r²SCAN gives Ca1 O6 Pb1 Ti2 (space group P4mm) (uniaxial strain ε = +1.5% along [110]) (remark: doubtful) an electron effective mass m* of 0.94 mₑ.
PBE gives C1 Ge3 Si3 Sn1 (space group Cm) a mean atomic volume of 19.9 Å3/atom.
HSE06 predicts that In8P3As5 (space group Amm2) (Amm2 order with 54% unlike pairs) (remark: doubtful: it includes the strain energy of another functional's geometry) has an energy relative to the Amm2 ordering with 42% unlike pairs of 0.521 meV atom⁻¹.
PBE+D3 gives Al3 As2 B1 Sb2 (space group Pmm2) (remark: doubtful) a Debye temperature derived from elastic moduli of 348.8 K.
r²SCAN gives Ge2 Hf1 O8 Zr1 (space group C2/m) a hole conductivity effective mass (directional harmonic mean) of 1.720 mₑ.
PBE+D3(BJ) gives MgZrO3 (space group P4mm) a ρ of 3.812 g/cm³, a mean NN distance of 2.010 Å, a length of lattice vector a of 3.898 Å, a lattice constant c of 4.688 Å and a mean distance between the zirconium site and the 5 closest atoms of 2.035 Å.
PBEsol gives F4 Li1 V1 (space group I41/a) (nonmagnetic calculation) an energy relative to the ferromagnetically initialized configuration of 906.3 meV per V atom.
PET-OMat-S (machine-learned potential) gives Al5 As3 B1 N3 (space group Cm) (under an applied pressure of 3 GPa) a mean atomic volume of 14.5 Å3/atom.
optB88-vdW gives Ca1 O2 Zn1 (space group I41/amd) a theoretical band-gap energy of 2.48 eV.
LDA predicts that a sheet of ZrSe2 has a theoretical band-gap energy of 0.26 eV.
As measured, unstrained BiSbO4 (C2/c) has a highest zone-centre phonon of 783 cm⁻¹ (powder, Raman). PBEsol predicts that BiSbO4 (space group Cmmm) (+1.6% biaxial strain in the (001) plane, other dimensions held) (remark: without LO-TO splitting) has a highest optical phonon frequency at Γ of 649 cm-1.
PBEsol gives Ge4 Si1 Sn3 (space group Cm) (under biaxial strain of +0.5% in the (001) plane) a theoretical band-gap energy of 0.00 eV.
PBEsol predicts that Cd1 Li2 O4 Si1 (space group C2/m) (under biaxial strain of -1.2% in the (001) plane) has a longest Si–neighbour distance in the first coordination sphere of 1.871 Å and a (001) out-of-plane strain of 0.681 %.
PBE predicts that Co1 Fe2 Pd1 (space group P4/mmm) (using the Fe2CoNi cell parameters) (remark: doubtful) has a net spin moment of 1.63 Bohr magnetons per atom.
LDA gives TiSiO4 (space group Cmmm) (+1% biaxial strain in the (010) plane) an electron effective mass m* of 0.77 mₑ.
PBE predicts that Ag1 Al1 Ta6 (space group Pm-3) (under biaxial strain of +0.75% in the (001) plane) has a theoretical band-gap energy of 0.00 eV.